HSE06@PBE run on 2H-SiGe(10-10) slab, film thickness: 10.1 Å, termination: H finished: E_vac − E_CBM = 3.29 eV
HSE06@PBE run on CsCl-type CsBr(110) slab (#221), film thickness 15.0 Å finished: E_vac − E_CBM = 0.98 eV
r²SCAN+rVV10 run on HfTiS2Se2 (P2/m), sheet, 3 layers finished: E_vac − E_CBM = 5.57 eV
PBE+D3(BJ) run on In2SeS (#8), two-dimensional crystal, thickness 1 layer (remark: doubtful) finished: E_vac − E_CBM = 4.43 eV
PBE run on BiSb3S4Te2, sheet (remark: doubtful) finished: E_vac − E_CBM = 4.92 eV
PBEsol run on LaSO(110) slab (#64), film thickness 13.4 Å finished: E_vac − E_CBM = 1.78 eV
PBEsol run on Ge5STe4(010) slab (#8), film thickness 8.2 Å finished: E_vac − E_CBM = 4.10 eV
r²SCAN+rVV10 run on GeBiSbTe4 (#160), two-dimensional crystal, layer count 2 (remark: doubtful) finished: E_vac − E_CBM = 5.25 eV
PBEsol run on ZnCdS2(11-20) slab (#156), film thickness 5.9 Å finished: E_vac − E_CBM = 3.85 eV
PBE run on Li2TaNbO6 (R-3), (11-20) surface, 5.2 Å film (remark: doubtful: the cells may differ in a second way, such as a distortion that only some of them made, so their differences needn't come from the stated change) finished: E_vac − E_CBM = 3.02 eV
rSCAN run on Sc3C2F(11-20) slab (#164), film thickness 8.3 Å finished: E_vac − E_CBM = 2.88 eV
HSE06 run on chalcopyrite TlCuSe2(110) slab, film thickness 8.3 Å finished: E_vac − E_CBM = 4.64 eV
PBEsol run on AlGa2InP4(010) slab (#8), film thickness 9.8 Å finished: E_vac − E_CBM = 3.94 eV
r2SCAN run on Zn2SrN2(11-20) slab (#164), film thickness 3.6 Å finished: E_vac − E_CBM = 2.46 eV
vdW-DF run on SnGe2SeTe2(010) slab (#156), film thickness 4.2 Å finished: E_vac − E_CBM = 3.89 eV
vdW-DF2 run on 2H-WS2 (P63/mmc), sheet, 1 layer finished: E_vac − E_CBM = 4.61 eV [expt.: WS2 (R3m): electron affinity 3.62 eV (film, 1 layer, inverse photoemission with UPS)]
PBE+D3(BJ) run on Al5NP4(100) slab (#44), film thickness 7.5 Å finished: E_vac − E_CBM = 4.15 eV
PBE run on Al4As3Sb(11-20) slab (#160), film thickness 6.2 Å finished: E_vac − E_CBM = 4.98 eV
SCAN run on HfTiO4 (P21/m), (010) surface, 3.6 Å film (remark: doubtful: the cells may differ in a second way, such as a distortion that only some of them made, so their differences needn't come from the stated change) finished: E_vac − E_CBM = 4.05 eV
PBE run on AgLiF2(110) slab (#122), film thickness 7.3 Å finished: E_vac − E_CBM = 4.18 eV
LDA run on GaIn2As3(100) slab (#119), film thickness 4.2 Å finished: E_vac − E_CBM = 4.03 eV
r2SCAN run on rock-salt CsCl (Fm-3m), (001) surface, 10.6 Å film finished: E_vac − E_CBM = 0.71 eV
HSE06 run on hexagonal Na3Sb(0001) slab, film thickness 4.7 Å finished: E_vac − E_CBM = 1.96 eV [expt.: Na3Sb (P63/mmc): electron affinity 2.1 eV]
HSE03 run on Ga7InSe5S3, two-dimensional crystal finished: E_vac − E_CBM = 3.89 eV